DFT (PBEsol) gives La2MnCoSi2 (P-4m2) a theoretical band gap of 0.0 eV.
DFT (PBEsol) predicts that MoFeGa (I4mm) (+3.6% uniaxial strain along [001], other dimensions held) (remark: doubtful) has an average nearest-neighbor distance of 2.526 angstrom, a minimum first-shell distance around Ga of 2.513 angstrom and a first-shell Ga bond distance (max.) of 3.093 angstrom.
DFT-LDA predicts that AlO8Si2Ta (I-4m2, #119) has a frequency of the lowest Γ-point optical mode (negative values denote imaginary frequencies) of 48.48 cm⁻¹, an average ε∞ of 4.118, a directionally averaged long-wavelength refractive index of 2.029 and an extraordinary minus ordinary refractive index of 0.078.
MACE-MPA-0 (machine-learned potential) predicts that copper indium selenide (CuInSe2) (R3m, #160) (biaxially strained by -0.75% in the (10-10) plane) has an average volume per atom of 25 A^3/atom. When unstrained CuInSe2 (I-42d) is measured, the volume is 24.30 Å³/atom (293 K, diffraction).
DFT (PBEsol) gives PbZrO3 (Amm2) (-1.5% uniaxial strain along [010]) a frequency of the lowest Γ-point optical mode (negative values denote imaginary frequencies) of -69.04 cm⁻¹.
MACE-MPA-0+D3(BJ) (machine-learned potential) predicts that AlCuO6Ti2 (R3, #146) (remark: without LO-TO splitting) has a highest-frequency Γ mode without LO–TO splitting of 695 cm⁻¹.
DFT (PBE) predicts that NiPdPt2Si4 (Pm, #6) (pressure: 16 GPa) has a DOS within ~0.2 eV of EF of 0.255 states/eV per atom.
PET-OMat-S (machine-learned potential) gives C7GeSi6 (R3m, #160) an average volume per atom of 11 A^3/atom.
DFT (PBEsol) gives GeSi7VW3 (Cm, #8) a DOS within ~0.4 eV of EF of 0.251 states/eV per atom.
PBE0@PBE gives Ag2Li7N3 (R-3m, #166) (sheared by +1.8% between the [1-100] and [0001] axes) a theoretical minimum vertical band gap of 2.895 eV.
DFT (PBEsol) gives O4SiSn (Pc, #7) (+2% axial strain in the [010] direction) a theoretical band gap of 3.1 eV.
EAM (force field) predicts that A15 AuTi3 (biaxially strained by -2% in the (001) plane) has an average volume per atom of 18 A^3/atom. When unstrained AuTi3 (Pm-3n) is measured, the volume is 16.54 Å³/atom (diffraction).